Task: estimate the DFT-HSE06 result for Y$_2$SnC in P6$_3$/mmc.
Answer: bulk modulus B$_0$ 85 GPa

Q: What does DFT-HSE06 give for BiCrCl6 in C2 (spins up-up-down)?
A: The calculated energy gap is 3.36 eV.

Task: estimate the DFT (LDA) result for wurtzite zinc(II) selenide (under uniaxial strain of -1.5% in the [11-20] direction).
Answer: volume 21.7 Å³ per atom
Experiment gives unstrained ZnSe (P63mc) a volume of 22.39 Å³/atom (diffraction).

Task: estimate the DFT (LDA) result for SrRu$_2$Pb$_2$ in I4/mmm.
Answer: volume 23.3 Å³ per atom

Q: What does PET-OMAD-S+D3(BJ) (machine-learned potential) give for Mg$_3$PN$_3$ in P6$_3$/mmc?
A: The E$_{form}$ is -0.54 eV/atom.

Task: estimate the DFT-HSE06 result for ordered BaSn$_{0.75}$Ge$_{2.25}$ in Cm (under uniaxial strain of +0.8% in the [001] direction).
Answer: volume 26.5 Å³ per atom

Task: estimate the DFT-PBEsol result for Sr$_3$LaRuZnO$_8$ in Amm2 (-1.6% (100) biaxial strain).
Answer: net magnetic moment μ 0.21 μ_B/atom

Q: What does PET-OMat-S (machine-learned potential) give for MgLa$_2$SiO$_6$ in R-3 (under biaxial strain of -3.6% in the (0001) plane, other dimensions fixed)?
A: The energy difference ΔE with respect to the unstrained lattice is 39.22 meV atom⁻¹ and the mean biaxial stress (tension positive) is -16.60 GPa.

Task: estimate the SevenNet-0 (machine-learned potential) result for IrFe$_8$ in I4/mmm.
Answer: E$_{form}$ -0.03 eV/atom

Task: estimate the optPBE-vdW result for Ti3NbZn8 in P3m1.
Answer: density of electronic states g(E) within roughly 0.4 eV on either side of the Fermi level 0.798 states/eV per atom, spin polarization around the Fermi energy -12.55 % and maximum local spin moment 0.936 Bohr magnetons

Task: estimate the DFT-HSE06 result for Ti3Ag3Ir2 in R-3m.
Answer: density of electronic states g(E) within roughly 0.2 eV on either side of the Fermi level 0.539 states/eV per atom

Task: estimate the DFT-HSE06 result for FeMnO3 in P21/m (at 8 GPa).
Answer: maximum local spin moment 3.694 Bohr magnetons

Task: estimate the GAM result for KTl2TaSe4 in I-42m (on the lattice of RbTl2TaSe4).
Answer: electron band mass 2.38 m_e

Q: What does DFT-PBEsol give for TiBi$_2$AlO$_6$ in R3?
A: The volume is 11.6 Å³ per atom.

Q: What does DFT-PBEsol give for Ba$_5$N$_4$ in Cmce?
A: The volume is 21.7 Å³ per atom.

Task: estimate the B3PW91 result for AgAlS$_2$ (silver aluminium sulfide) in P3m1 (under uniaxial strain of -0.5% in the [11-20] direction).
Answer: calculated energy gap 3.11 eV
Experimentally, unstrained AgAlS2 (I-42d) has a band gap of 3.13 eV (single crystal, room-temperature gap).

Q: What does DFT-r2SCAN give for W$_4$CoP in P4/mcc?
A: The calculated energy gap is 0.00 eV.

Task: estimate the B1WC result for Sr$_2$VInAl$_2$S$_8$ in P-42m.
Answer: net magnetic moment μ 0.14 μ_B/atom

Task: estimate the PBEsol+DMFT result for D022 NbPd3 in I4/mmm (-3% biaxial strain in the (110) plane).
Answer: highest long-lived on-site d-electron moment in the paramagnetic (PM) phase 0.151 Bohr magnetons, maximum instantaneous local moment of a d shell 1.764 Bohr magnetons and mass enhancement m*/m 1.139

Q: What does rev-vdW-DF2 give for SeS (selenium monosulfide) in P1 (remark: doubtful: it relaxed to a cell whose proportions differ from the given one's by over 8%)?
A: The orientationally averaged effective hole mass (harmonic average) is 0.438 m_e.

Q: What does MACE-MPA-0 (machine-learned potential) give for Li2MnCl4 in I-42m?
A: The bulk modulus B$_0$ is 13 GPa.

Q: What does HLE16 give for Tl$_4$C$_2$Te$_5$Se in C2?
A: The calculated direct band gap is 1.165 eV.

Task: estimate the WC result for PtAuF$_4$ in C2/m.
Answer: volume 15.4 Å³ per atom

Task: estimate the r2SCAN-L result for rocksalt vanadium mononitride in Fm-3m.
Answer: calculated energy gap 0.00 eV
Experiment gives it a band gap of 0 eV (NaCl type, a metal, no gap).